First-principles data

PBE predicts that CrVO3 (R3c) has a volume of 9.9 Å³ per atom.

r2SCAN gives BaSrNb2O6 (P4/mmm) (at 5 GPa) a volume of 13.1 Å³ per atom.

r2SCAN predicts that SrZn2N2 (P2/m) has a volume of 14.9 Å³ per atom.

PBE+D3 gives AlGaPAs (Pmc2₁) (at 2 GPa) a volume of 21.5 Å³ per atom.

PBEsol gives ordered AlP₀.₅As₀.₅ (R3m) ((0001) biaxial strain, ε = +1%) a volume of 22.0 Å³ per atom.

MACE-MPA-0+D3(BJ) (machine-learned potential) predicts that hexagonal GaS has a volume of 22.1 Å³ per atom. As measured, it has a volume of 21.57 Å³/atom (diffraction).

PBE predicts that ordered Ta₀.₅Nb₀.₅C (P6̄) (at 7.5 GPa) has a volume of 11.9 Å³ per atom.

r2SCAN predicts that TaNb₂Ru₉ (Cmmm) has a volume of 14.6 Å³ per atom.

rigid-ion Morse (force field) gives Ba2ZrTiO6 (Pmm2) (remark: doubtful) a volume of 13.9 Å³ per atom.

r2SCAN gives spherocobaltite (CoCO₃) a volume of 9.3 Å³ per atom. When CoCO3 (R-3c) is measured, the volume is 9.37 Å³/atom (diffraction).

PBE predicts that KScCd₂F₈ (Cm) ([010] axis strained uniaxially by +1.5%) has a volume of 19.5 Å³ per atom.

PET-OMAD-S (machine-learned potential) gives Cd₄S₂SeTe (R3m) a volume of 27.7 Å³ per atom.